Simulation summary

TiAl [P4/nmm], -1.5% uniaxial strain along [100], other dimensions held
functional: r2SCAN
electronic DOS in a window of about ±0.2 eV centered on the Fermi energy: 0.889 states/eV per atom
strain energy per atom: 2.751 meV per atom
uniaxial stress (+ tensile, − compressive): -3.388 GPa

GdMn2Ge2 [I4/mmm]
functional: r2SCAN
electronic DOS in a window of about ±0.2 eV centered on the Fermi energy: 0.573 states/eV per atom
electron spin polarization in an energy window around EF: -18.88 %
maximum spin magnetic moment on a single atom: 6.844 μB
experiment: ordered moment = 7 μB (polycrystal, for Gd, 5 K, hot-neutron powder diffraction)

trigonal Ag2CuAl [P3m1, no. 156], ε = +1.6% along [11-20], all other strain components zero
functional: PBE+D3
electronic DOS in a window of about ±0.2 eV centered on the Fermi energy: 0.206 states/eV per atom

rhombohedral Hf3Ti2N5 [R-3m, no. 166], ε_biax = -1.5% in the (0001) plane
functional: PBE
electronic DOS in a window of about ±0.2 eV centered on the Fermi energy: 0.326 states/eV per atom

WMoGeSi3 [Amm2], +2% uniaxial strain along [100]
functional: PBE
remark: doubtful
electronic DOS in a window of about ±0.2 eV centered on the Fermi energy: 0.109 states/eV per atom

trigonal Mo2Ru3 [P-3m1, no. 164]
functional: r2SCAN
electronic DOS in a window of about ±0.2 eV centered on the Fermi energy: 0.944 states/eV per atom

WCrB8 [C2/m], +3.6% biaxial strain in the (001) plane
functional: WC
electronic DOS in a window of about ±0.2 eV centered on the Fermi energy: 0.137 states/eV per atom

LiCaPb2 [F-43m]
functional: RPBE
electronic DOS in a window of about ±0.2 eV centered on the Fermi energy: 0.454 states/eV per atom
avg. Fermi velocity vF: 6.374 10⁵ m/s
C11: 20.63 GPa
C12: 29.62 GPa
C44: 9.85 GPa

orthorhombic VTaSi4 [Amm2, no. 38]
functional: r2SCAN
electronic DOS in a window of about ±0.2 eV centered on the Fermi energy: 0.482 states/eV per atom

tetragonal HfAgSi2 [P4/nmm, no. 129]
functional: PBE
electronic DOS in a window of about ±0.2 eV centered on the Fermi energy: 0.372 states/eV per atom

tetragonal trititanium aluminide [I4/mmm, no. 139]
functional: revTPSS
electronic DOS in a window of about ±0.2 eV centered on the Fermi energy: 1.006 states/eV per atom
avg. Fermi velocity vF: 2.151 10⁵ m/s

monoclinic PdNiGeSi [Pm, no. 6], ε_biax = +1.5% in the (001) plane
functional: r2SCAN
electronic DOS in a window of about ±0.2 eV centered on the Fermi energy: 0.238 states/eV per atom

hexagonal technetium mononitride [P63/mmc, no. 194], ε_biax = +2.4% in the (0001) plane
functional: PBE
electronic DOS in a window of about ±0.2 eV centered on the Fermi energy: 0.706 states/eV per atom
avg. Fermi velocity vF: 5.183 10⁵ m/s
strain energy per atom: 12.60 meV per atom
average in-plane stress (σxx + σyy)/2 (tensile > 0): 9.794 GPa

tetragonal MnCoNi6 [P4/mmm, no. 123], uniaxial [001] strain of +1%
functional: PBEsol
electronic DOS in a window of about ±0.2 eV centered on the Fermi energy: 1.174 states/eV per atom
electron spin polarization in an energy window around EF: -61.25 %
maximum spin magnetic moment on a single atom: 3.224 μB
strain energy per atom: 0.647 meV per atom
uniaxial stress (+ tensile, − compressive): 1.832 GPa

orthorhombic Ag5NiSn2 [Pmm2, no. 25], pressurized to 12 GPa
functional: WC
electronic DOS in a window of about ±0.2 eV centered on the Fermi energy: 0.315 states/eV per atom

orthorhombic Zr2SiAs [Pmn21, no. 31]
functional: PBE
electronic DOS in a window of about ±0.2 eV centered on the Fermi energy: 0.442 states/eV per atom

monoclinic Zr2TaNbSi4 [P2/m, no. 10], ε_biax = -1% in the (100) plane
functional: r2SCAN
electronic DOS in a window of about ±0.2 eV centered on the Fermi energy: 0.547 states/eV per atom
strain energy per atom: 1.650 meV per atom
average in-plane stress (σxx + σyy)/2 (tensile > 0): -1.502 GPa

cubic copper [Fm-3m, no. 225]
functional: revPBE
electronic DOS in a window of about ±0.2 eV centered on the Fermi energy: 0.299 states/eV per atom
avg. Fermi velocity vF: 11.17 10⁵ m/s

rhombohedral PtNi3Si4 [R3, no. 146], ε_biax = -3% in the (0001) plane
functional: PBEsol
electronic DOS in a window of about ±0.2 eV centered on the Fermi energy: 0.400 states/eV per atom
strain energy per atom: 14.21 meV per atom
average in-plane stress (σxx + σyy)/2 (tensile > 0): -6.523 GPa

CsCrCl3 [P63/mmc]
functional: PBE
electronic DOS in a window of about ±0.2 eV centered on the Fermi energy: 0.550 states/eV per atom
electron spin polarization in an energy window around EF: 100 %
maximum spin magnetic moment on a single atom: 4.002 μB
experiment: CsCrCl3 (phase not stated): ordered moment = 3.2 μB (for Cr, neutron diffraction)

Heusler Co2MnGa [Fm-3m]
functional: AM05
electronic DOS in a window of about ±0.2 eV centered on the Fermi energy: 0.618 states/eV per atom
avg. Fermi velocity vF: 1.872 10⁵ m/s
electron spin polarization in an energy window around EF: 68.52 %
maximum spin magnetic moment on a single atom: 2.643 μB
experiment: ordered moment = 3 μB (L21, for Mn)

Pt2CoGe2 [Amm2], at 2.5 GPa
functional: LDA
electronic DOS in a window of about ±0.2 eV centered on the Fermi energy: 0.552 states/eV per atom

tetragonal PbCdSe2 [P4mm, no. 99]
functional: r2SCAN+rVV10
electronic DOS in a window of about ±0.2 eV centered on the Fermi energy: 0.118 states/eV per atom

Co2AgAu [P-6m2], +0.75% uniaxial strain along [1-100]
functional: PBEsol
electronic DOS in a window of about ±0.2 eV centered on the Fermi energy: 1.223 states/eV per atom
electron spin polarization in an energy window around EF: -74.85 %
maximum spin magnetic moment on a single atom: 1.862 μB
strain energy per atom: 0.367 meV per atom
uniaxial stress (+ tensile, − compressive): 1.124 GPa

tetragonal La2RuScO6 [P4/mmm, no. 123], pressurized to 3 GPa
functional: PBE
electronic DOS in a window of about ±0.2 eV centered on the Fermi energy: 0.286 states/eV per atom
electron spin polarization in an energy window around EF: -38.73 %

rhombohedral MnSnSe3 [R3, no. 146], ferromagnetic order
functional: PBE
electronic DOS in a window of about ±0.2 eV centered on the Fermi energy: 0.414 states/eV per atom
electron spin polarization in an energy window around EF: 11.39 %
maximum spin magnetic moment on a single atom: 3.997 μB

trigonal AgGaSSe [P3m1, no. 156], in the InGaSSe lattice
functional: PBE+D3(BJ)-ATM
electronic DOS in a window of about ±0.2 eV centered on the Fermi energy: 0.715 states/eV per atom

tetragonal LiPt6Pd [P4/mmm, no. 123], uniaxial [001] strain of -3%
functional: PBEsol
electronic DOS in a window of about ±0.2 eV centered on the Fermi energy: 0.992 states/eV per atom
strain energy per atom: 7.177 meV per atom
uniaxial stress (+ tensile, − compressive): -5.431 GPa

AlGaCdS4, sheet
functional: optB88-vdW
electronic DOS in a window of about ±0.2 eV centered on the Fermi energy: 0.273 states/eV per atom

Li3Ag [Fm-3m]
functional: PBEsol
electronic DOS in a window of about ±0.2 eV centered on the Fermi energy: 0.390 states/eV per atom
avg. Fermi velocity vF: 7.198 10⁵ m/s

Al2Rh [P4/mmm]
functional: vdW-DF-C09
electronic DOS in a window of about ±0.2 eV centered on the Fermi energy: 0.418 states/eV per atom
avg. Fermi velocity vF: 7.240 10⁵ m/s

orthorhombic La2CdSi [Amm2, no. 38]
functional: RPBE
remark: doubtful: the average over energy may be far from the value at the Fermi level itself, and can even change the other way
electronic DOS in a window of about ±0.2 eV centered on the Fermi energy: 1.113 states/eV per atom